DFT results

Q: What does hybrid DFT (HSE06) give for Zn$_2$Hg$_3$Mg$_2$Te$_7$ in No. 1?
A: The calculated largest gap near E$_F$ is 1.274 eV and the calculated ε(lowest unoccupied) − ε(highest occupied) is 1.274 eV.

Task: estimate the DFT (PBEsol) result for a substitutional F impurity at the O site ($\mathrm{F_{O}}$) (site 2 of 4) in cupric selenate (CuSeO$_4$) in No. 2 (site fraction 1/24) (remark: doubtful: two programs disagree under PBEsol).
Answer: calculated largest gap near E$_F$ 1.121 eV and calculated ε(lowest unoccupied) − ε(highest occupied) 0.385 eV

Q: What does AM05 give for a substitutional Sr impurity at the Y site ($\mathrm{Sr_{Y}}$) in M-yttrium orthotantalate in No. 15 (site fraction 1/4) (remark: doubtful: the moment doesn't fit the electron count, so bands are partly filled on this k-mesh)?
A: The calculated largest gap near E$_F$ is 4.134 eV and the calculated ε(lowest unoccupied) − ε(highest occupied) is 0.000 eV.
In the lab, undoped YTaO4 (C2/c) shows a band gap of 5.0 eV (transmittance).

Task: estimate the DFT-LDA result for a neutral F interstitial in NaFeAlH6 in P312 (72-atom cell).
Answer: calculated largest gap near E$_F$ 0.959 eV and calculated ε(lowest unoccupied) − ε(highest occupied) 0.000 eV

Task: estimate the DD-RSH-CAM result for a neutral In-site vacancy ($\mathrm{V_{In}}$) (site 1 of 2) in In$_2$ScNaCl$_6$ in No. 146 (30 atoms/cell).
Answer: calculated largest gap near E$_F$ 2.454 eV, calculated ε(lowest unoccupied) − ε(highest occupied) 2.059 eV, net spin magnetisation per cell 1 Bohr magnetons and highest spin magnetic moment among all atomic sites 0.487 Bohr magnetons

Task: estimate the hybrid DFT (HSE06) result for a substitutional I impurity at the Te site ($\mathrm{I_{Te}}$) (next to 2 Cd and 2 Mg) in ordered Mg$_{0.75}$Cd$_{0.25}$Te in No. 115 (site fraction 1/16).
Answer: calculated largest gap near E$_F$ 2.453 eV and calculated ε(lowest unoccupied) − ε(highest occupied) 0.000 eV
In experiments on Mg0.75Cd0.25Te (alloy, F-43m), the band gap is 2.8 eV (film).

Task: estimate the hybrid DFT (HSE06) result for a substitutional Ta impurity at the Mo site ($\mathrm{Ta_{Mo}}$) in zirconium(IV) molybdate (ZrMo$_2$O$_8$) in No. 15 (site fraction 1/8) (remark: doubtful).
Answer: calculated largest gap near E$_F$ 2.834 eV

Task: estimate the r2SCANh result for Ga$_2$CdSe$_2$Te$_2$ in No. 1.
Answer: calculated largest gap near E$_F$ 2.194 eV and calculated ε(lowest unoccupied) − ε(highest occupied) 2.194 eV